Calculated properties

crystal  space group  case  functional  result  expt.
Bi₂Ge₃O₉  #176  -  r2SCAN+D3(BJ)  a-axis length 6.966 Å; cell parameter along the c axis 9.829 Å  a = 7.006, c = 9.786 Å (diffraction)
LaPt2B2C  I4/mmm  Ge substituting for C, 1 in 5  DFT-r2SCAN  a-axis length 3.944 Å; cell parameter along the c axis 10.86 Å; average distance from the impurity site to the 2 nearest atoms 2.065 Å; ΔV_atom/V_atom 4.176 %  -
Cu₂ZnGeTe₄  #82  Co_Zn, 1 in 4  DFT-r2SCAN  a-axis length 6.017 Å; cell parameter along the c axis 11.94 Å; average distance from the impurity site to the 4 nearest atoms 2.563 Å; ΔV_atom/V_atom -0.693 %  -
NbV₂Ga₂  -  film with its surfaces parallel to the (001) planes, about 10 Å thick ({110} on the underlying tetragonal axes)  DFT-PBEsol  a-axis length 3.343 Å; unit-cell edge length b 9.010 Å; mean nearest-neighbour distance 2.554 Å; thickness d from the bottommost to the topmost atom 8.131 Å  -